First-principles data

rocksalt ZrN (space group Fm-3m) (+1.2% (001) biaxial strain) was studied in DFT (r2SCAN), where its calculated E_gap equals 0.0 eV. Measurements on unstrained ZrN (Fm-3m) find a band gap of 0 eV (a metal, no gap).

AsAl2BN4 (space group Cm) (pressure: 4 GPa) was studied in DFT-PBEsol, where its largest Al–ligand distance in the first coordination shell equals 1.918 angstrom and its volumetric change equals -2.054 %.

Si3CGe2 (space group P3m1) (+1.5% (0001) biaxial strain) was studied in PET-OMat-S (machine-learned potential), where its strain-induced change in total energy equals 4.478 meV/atom and its average in-plane normal stress (+ tensile, − compressive) equals 2.613 GPa.

Within MACE-MPA-0 (machine-learned potential), HfNb2TiO8 (space group Cmm2) (remark: without LO-TO splitting) is found to have a top zone-centre optical mode of 608 1/cm.

Within DFT (r2SCAN), ordered Ni2Ge0.75Si0.25 (space group Pmm2) is found to have an a-axis lattice constant of 3.956 angstrom, a cell length b of 5.011 angstrom, a lattice constant c of 6.843 angstrom, a theoretical density of 8.759 g/cm³, a mean nearest-neighbour (NN) spacing of 2.342 angstrom and a d_min(Ge–first shell) of 2.275 angstrom.

ordered Hf0.5Zr0.5N (space group P-6m2) (uniaxially strained by +1.6% along [1-100]) was studied in DFT-PBEsol, where its average transverse strain equals -0.333 %.

Within DFT (r2SCAN), Ga2Al2PAs3 (space group P-4m2) (+1% biaxial strain in (001), no Poisson relaxation) is found to have an average electron effective mass of 0.16 m_0.

Within DFT-PBEsol, TaTiS3Te (space group P3m1) (pressure: 0.5 GPa) is found to have a density of electronic states g(E) within roughly 0.2 eV on either side of the Fermi level of 0.525 states/eV per atom.

Zr2SnMoTe8 (space group P2/m) was studied in DFT-PBEsol (remark: not the ground state), where its density of electronic states g(E) within roughly 0.4 eV on either side of the Fermi level equals 0.563 states/eV per atom, its spin polarisation near the Fermi level equals 10.66 % and its highest spin moment of any atom equals 0.589 Bohr magnetons.

Within DFT-PBEsol, KAlMo2O8 (space group P-3m1) (at 1.5 GPa) is found to have a lowest ω_opt(Γ) (< 0 if imaginary) of -35.35 1/cm, a ⟨ε_∞⟩ of 3.190, an orientationally averaged refractive index in the long-wavelength limit of 1.786 and a Δn (n_e − n_o) of -0.045.

GeSi2N4 (space group P2_1/m) was studied in PET-OMat-S (machine-learned potential), where its average volume per atom equals 11 A^3/atom.

Within PBE+U, TlMnGeO4 (space group Pnma) is found to have a net magnetization of 0.7 Bohr magnetons per atom.

FeLa2BiO6 (space group R-3) (+1.6% [1-100] uniaxial strain, lateral dimensions fixed) was studied in DFT-PBE, where its calculated E_gap equals 0.2 eV.

Within DFT (LDA), BaPbRu2O6 (space group Imm2) is found to have a heat of formation of -1.7 eV/atom.

Within DFT-PBE, InZn3 (space group Pmm2) is found to have a theoretical density of 6.797 g/cm³, a mean nearest-neighbour (NN) spacing of 2.765 angstrom, an a-axis lattice constant of 3.040 angstrom, a cell length b of 4.248 angstrom, a lattice constant c of 5.883 angstrom and an average of the 12 shortest interatomic distances from the In site of 3.105 angstrom.

Within PET-MAD-S 1.6 (machine-learned potential), PbSi3Ge4 (space group Cm) is found to have a heat of formation of 0.1 eV/atom.

Hf3ZrCo2 (space group Fd-3m) was studied in DFT-PBE, where its net magnetization equals 0.0 Bohr magnetons per atom.

Within PBEsol+SOC, CaF2 (space group Fm-3m) is found to have a calculated direct band gap of 7.473 eV. Measurements on it find a smallest direct gap of 11.7 eV (fluorite, single crystal, Γ15-Γ1 interband transition, above exciton peak, reflection spectra).

Within DFT-PBEsol, Rb2Cu2SeTe (space group P4mm) (remark: doubtful) is found to have a hole effective mass m_h* harmonically averaged over directions of 0.572 m_0.

Within DFT-PBE, CdSnP2 (space group R3m) (uniaxially strained by +0.75% along [0001]) is found to have a density of electronic states g(E) within roughly 0.2 eV on either side of the Fermi level of 0.153 states/eV per atom, an average Fermi velocity of 3.204 10⁵ m/s, a strain-induced change in total energy of 0.393 meV/atom and a longitudinal stress in uniaxial tension (+) or compression (−) of 0.590 GPa.

Within DFT-PBE, cristobalite-type BAsO4 (space group I-4) (uniaxially strained by +1% along [110]) is found to have a lowest ω_opt(Γ) (< 0 if imaginary) of 195.6 1/cm.

Within rev-vdW-DF2, In2Al2N3Sb (space group P3m1) (-2% (0001) biaxial strain) is found to have an average volume per atom of 16 A^3/atom.

Within PBE0@PBE, corundum-type In2O3 (space group R-3c) (pressure: 2 GPa) is found to have a calculated direct band gap of 3.417 eV. In experiments on In2O3 (bixbyite, Ia-3) at ambient pressure, the band gap is 2.93 eV.

Within r2SCAN+D3(BJ), CuSb2GaTe5 (space group P3m1) (remark: doubtful: it includes the strain energy of another functional's geometry) is found to have a heat of formation of -0.1 eV/atom.

cubic PbHfO3 (space group Pm-3m) (relaxed from Pmmm) was studied in DFT-PBEsol, where its theoretical density equals 10.39 g/cm³, its mean nearest-neighbour (NN) spacing equals 2.224 angstrom, its a-axis lattice constant equals 4.107 angstrom and its minimum distance from Pb to any other atom equals 2.904 angstrom.

Within HSE06@PBE, a sheet of Si3C5 (-0.8% biaxial strain in its plane) is found to have a calculated direct band gap of 2.019 eV.

Within DFT (LDA), InGa2AlSb4 (space group Cm) is found to have a K_0 of 52 GPa.

Within GFN1-xTB (tight binding), hcp Ru is found to have an average volume per atom of 14 A^3/atom. Experimentally, Ru (P63/mmc) has a volume of 13.55 Å³/atom (diffraction).

Within DFT-PBE, ZrRuPtSi2 (space group I-4m2) is found to have a heat of formation of -0.9 eV/atom.

Ni2In3 (space group P-3m1) was studied in DFT (r2SCAN), where its density of electronic states g(E) within roughly 0.2 eV on either side of the Fermi level equals 0.345 states/eV per atom.

MnPtBi (space group P4_2/mmc) was studied in DFT (r2SCAN), where its average volume per atom equals 22 A^3/atom.

Within GW (G₀W₀@PBE), HfSnS2Se2 (space group P3m1) (-1% (0001) biaxial strain) is found to have a calculated E_gap of 0.7 eV.